LiMgPdSn [F-43m] by GGA-PBEsol → volume 17 A^3/atom; vs measured: volume = 16.54 Å³/atom (diffraction)
LuZrGe [I4/mmm] by r²SCAN → volume 22 A^3/atom
nevskite (BiSe) [P-3m1] by r²SCAN+rVV10 → volume 30 A^3/atom; vs measured: BiSe (Fm-3m): volume = 26.87 Å³/atom (diffraction)
magnesium nitride chloride [I-42d] by r²SCAN → volume 18 A^3/atom
CaAuIn2 [Cmcm] by r²SCAN+rVV10 → volume 23 A^3/atom; vs measured: volume = 23.29 Å³/atom (diffraction)
ErOBr [P4/nmm] by r²SCAN+rVV10 → volume 20 A^3/atom
Ta2Ni2H3 [Cm] by r²SCAN → volume 9 A^3/atom
Cs2AgGeBr4Cl2 [I4/mmm] by r²SCAN → volume 31 A^3/atom